Calculated properties

formula; space group; case; functional; result; experimental value
rutile GeO2; P42/mnm; -; DD-RSH-CAM with spin-orbit coupling; computed band gap Eg 5.1 eV; band gap = 4.68 eV (rutile)
Sc2MoAs2S2; R3m; -; r²SCAN; "shear modulus 20 GPa; elastic modulus (E) 51 GPa"; -
Mg₂MnAu₃Sb₃; I4̄m2, No. 119; -; r²SCAN; total magnetic moment per atom 0.0 μB/atom; -
NiZnGa₄; P4/mmm, No. 123; -; GGA-PBEsol; volume per atom 15 A^3/atom; -
GaP; -; -; r²SCANh; volume per atom 20 A^3/atom; volume = 20.24 Å³/atom (diffraction)
9R-BaRuO3; R-3m; (10-10) surface; r²SCAN; surface energy γ 1.0 J/m^2; -
Ca₅AsS₄; I4/m, No. 87; -; r²SCAN+rVV10; "intraband plasma frequency for a-axis polarisation 0.92 eV; plasma frequency along the b axis 0.92 eV; unscreened plasma frequency along c 1.91 eV; ωp (maximum over directions) 1.91 eV"; -
CaAg₂S₂; P3̄m1, No. 164; -; r²SCAN; formation energy -1.0 eV atom⁻¹; -
BaAg2SiS4; I-42m; -; HSE; computed Eg (direct) 2.58 eV; smallest direct gap = 2.7 eV (powder, diffuse reflectance)
CaMg₂AsP; P3m1, No. 156; temperature: 300; Boltzmann equation in r²SCAN; "r2SCAN direction-averaged lattice thermal conductivity κL at room temperature 5.9 W m-1 K-1; minimum over directions of the lattice thermal conductivity κl at room temperature from r2SCAN Boltzmann transport 4.70 W m-1 K-1; ratio of κL in the most conductive direction to that in the least conductive at room temperature (Boltzmann transport, r²SCAN) 1.40; r2SCAN BTE mode-averaged phonon linewidth normalized by frequency at room temperature 1.07 %; proportion of κL due to wave-like phonon tunnelling at room temperature (Boltzmann equation, r2SCAN) 1.24 %"; -
MgWMoN₄; R3m, No. 160; -; r²SCAN; "shear modulus 216 GPa; elastic modulus (E) 524 GPa"; -
Sr₂GeI₂; P2₁/m, No. 11; (1 1 1)-oriented surface; r²SCAN+rVV10; surface energy γ 0.4 J/m^2; -